Computed values

Task: estimate the PET-OMat-S (machine-learned potential) result for TiNbMoSi (P4mm).
Answer: bulk modulus 171 GPa

Q: What does GGA-PBEsol give for CoZr2 (I4/mmm)?
A: The bulk modulus is 130 GPa.
Measurements on CoZr2 (tetragonal CuAl2-type, I4/mcm) find a bulk modulus of 100 GPa (303 K, high-pressure synchrotron XRD).

Task: estimate the GGA-PBEsol result for BaO6PtTe (P312).
Answer: bulk modulus 101 GPa

Task: estimate the SevenNet-l3i5 (machine-learned potential) result for AgBaSrZn (R3m).
Answer: bulk modulus 16 GPa

Task: estimate the GFN1-xTB (tight binding) result for MoSe6W (C2/m).
Answer: bulk modulus 90 GPa

Q: What does r²SCAN give for chalcopyrite As2BeSi (I-42d)?
A: The bulk modulus is 84 GPa.

Q: What does HSE give for HfMnNiTi (P4mm)?
A: The bulk modulus is 172 GPa.

Task: estimate the r²SCAN result for alpha-CdO4S (at 2 GPa).
Answer: bulk modulus 87 GPa